Volume, by material and method

Mn5O8 (C2/m). Calculations give 9.983 Å³/atom with DFT-PBEsol, 10.42 Å³/atom with DFT-HSE06 and 10.3 Å³/atom with DFT-r2SCAN. In the lab it is 10.42 Å³/atom (diffraction).

RbInMo2O8 (P-3m1). Calculations give 19.33 Å³/atom with DFT-HSE06, 18.78 Å³/atom with DFT-r2SCAN and 18.64 Å³/atom with DFT-PBEsol. Experiment gives 18.62 Å³/atom (diffraction).

Ba3MgTa2O9 (P-3m1). Calculations give 14.01 Å³/atom with DFT-PBE, 13.65 Å³/atom with DFT-HSE06 and 13.11 Å³/atom with DFT (LDA). Experiment gives 13.65 Å³/atom (diffraction).

ScF3 (Pm-3m). Calculations give 16.21 Å³/atom with a learned potential, on a structure that the potential relaxed and DFT didn't, by a learned potential, on a structure that it relaxed and DFT didn't. Measurements give 16.15 Å³/atom (300 K, diffraction).

C8H8N2O2 (P-1). Calculations give 8.45 Å³/atom with r²SCAN+rVV10. In the lab it is 9.05 Å³/atom (293 K, diffraction).

EuMgNiH4 (P213). Calculations give 11.13 Å³/atom with DFT-r2SCAN. In the lab it is 11.47 Å³/atom (diffraction).

GdNiB5O10 (P21/c). Calculations give 8.95 Å³/atom with r²SCAN+U. Experiment gives 8.91 Å³/atom (diffraction).

C12H14Cl8N2Sb2 (P-1). Calculations give 14.26 Å³/atom with r²SCAN+rVV10. In the lab it is 14.87 Å³/atom (diffraction).